DFT results

Pt3Rh [Pm-3m] / HSE (remark: without LO-TO splitting) / highest zone-center phonon 210 cm⁻¹
rhombohedral ordered Cd₀.₂Zn₀.₈Se₀.₄Te₀.₆ [R3m], +2% [1-100] uniaxial strain, lateral dimensions fixed / PET-OMat-S (machine-learned potential) (remark: without LO-TO splitting) / highest zone-center phonon 208 cm⁻¹
triclinic PtS₂Cl₆ [P-1], under an applied pressure of 4 GPa / rVV10 (remark: without LO-TO splitting) / highest zone-center phonon 455 cm⁻¹
tetragonal MgPb₄TeSe₄ [I4/m], same cell size and shape as Pb₄CdTeSe₄ / GGA-PBEsol (remark: without LO-TO splitting) / highest zone-center phonon 160 cm⁻¹
Na2ScGaS4 [I-4] / LDA (remark: without LO-TO splitting) / highest zone-center phonon 373 cm⁻¹
hexagonal AgCaSb [P6₃mc] / PET-OMAD-S (machine-learned potential) (remark: without LO-TO splitting) / highest zone-center phonon 213 cm⁻¹
cubic Co₃ZrB [Pm-3m] / GAM (remark: without LO-TO splitting) / highest zone-center phonon 753 cm⁻¹
rhombohedral ordered Sn₀.₂Ge₀.₈ [R3m], +1.6% [0001] uniaxial strain, lateral dimensions fixed / GGA-PBEsol (remark: without LO-TO splitting) / highest zone-center phonon 266 cm⁻¹
triclinic Ag₄S₃O₃ [P1], +1% biaxial strain parallel to (100) / r²SCAN (remark: without LO-TO splitting) / highest zone-center phonon 518 cm⁻¹
tetragonal Zn₂Pt₂Ba [I4/mmm], [100]–[001] shear strain: +3.38% / r²SCAN (remark: without LO-TO splitting) / highest zone-center phonon 171 cm⁻¹
hexagonal Mg₃BN₃ (magnesium boron nitride) [P6₃/m] / LDA (remark: without LO-TO splitting) / highest zone-center phonon 1035 cm⁻¹
monoclinic SnCdSiO₅ [C2/c] / GGA-PBEsol (remark: without LO-TO splitting) / highest zone-center phonon 929 cm⁻¹
trigonal NiSrSO₆ [P312] / HSE (remark: without LO-TO splitting) / highest zone-center phonon 806 cm⁻¹
Ga2S2Te [Cc] / r²SCAN (remark: without LO-TO splitting) / highest zone-center phonon 387 cm⁻¹
InTe [Fm-3m], -3% uniaxial strain along [111] / HISS (remark: without LO-TO splitting) / highest zone-center phonon 81 cm⁻¹
hexagonal MoN₂ (molybdenum dinitride) [P6₃/mmc], under an applied pressure of 20 GPa / GGA-PBEsol (remark: without LO-TO splitting) / highest zone-center phonon 1239 cm⁻¹
cubic Ag₂LiSi [Fm-3m] / HSE (remark: without LO-TO splitting) / highest zone-center phonon 337 cm⁻¹
CdHg4SeTe4 [R3m] / GGA-PBEsol (remark: without LO-TO splitting) / highest zone-center phonon 177 cm⁻¹
CS2 [Cmce], at 6 GPa / HSE06+D3 (remark: without LO-TO splitting) / highest zone-center phonon 1604 cm⁻¹; vs experiment: CS2 (Cmce) at ambient pressure: highest zone-centre phonon = 1530 cm⁻¹ (ATR infrared)
tetragonal In₃Ti [I4/mmm] / GGA-PBEsol (remark: without LO-TO splitting) / highest zone-center phonon 196 cm⁻¹
tetragonal NbAs (niobium arsenide) [I4₁md], -1.2% biaxial strain parallel to (100) / r²SCAN (remark: without LO-TO splitting) / highest zone-center phonon 272 cm⁻¹; vs experiment: NbAs (I41md): highest zone-centre phonon = 268 cm⁻¹ (at room temperature, by Raman spectroscopy, on a single crystal)
rhombohedral ordered SnSi₁.₅Ge₀.₅C₂ [R3m], under an applied pressure of 6 GPa / PET-OMAD-S (machine-learned potential) (remark: without LO-TO splitting) / highest zone-center phonon 850 cm⁻¹
tetragonal ordered Mg₀.₅Zn₀.₅Se [P-4m2], [100]–[001] shear strain: +0.75% / GGA-PBEsol (remark: without LO-TO splitting) / highest zone-center phonon 303 cm⁻¹
AgZn2InSe4 [I-42m], -4.5% biaxial strain in the (001) plane, other dimensions held / GGA-PBEsol (remark: without LO-TO splitting) / highest zone-center phonon 251 cm⁻¹
Ba3Sr3Te2Se4 [C2] / MACE-MPA-0+D3(BJ) (machine-learned potential) (remark: without LO-TO splitting) / highest zone-center phonon 140 cm⁻¹
trigonal Al₂Ca₂Se₅ [P-3m1] / SevenNet-l3i5+D3(BJ) (machine-learned potential) (remark: without LO-TO splitting) / highest zone-center phonon 479 cm⁻¹
tetragonal ordered Hf₁.₅Ti₀.₅Pd [P4mm], -2.4% equibiaxial strain in (001), other strain components zero / r²SCAN (remark: without LO-TO splitting) / highest zone-center phonon 277 cm⁻¹
Sn2SeTe [R-3m], on the lattice of Pb2SeTe / PET-OMat-S (machine-learned potential) (remark: without LO-TO splitting) / highest zone-center phonon 131 cm⁻¹
VZn5 [Cmmm] / HSE (remark: without LO-TO splitting) / highest zone-center phonon 263 cm⁻¹
MoC [Cmcm], at 12 GPa / GGA-PBEsol (remark: without LO-TO splitting) / highest zone-center phonon 590 cm⁻¹
trigonal Mo₃TiS₆Te₂ [P3m1] / r2SCAN+D3(BJ) (remark: without LO-TO splitting) / highest zone-center phonon 445 cm⁻¹
monoclinic PbSrBa₂Se₄ [P2/m], +0.75% biaxial strain parallel to (001) / GGA-PBEsol (remark: without LO-TO splitting) / highest zone-center phonon 142 cm⁻¹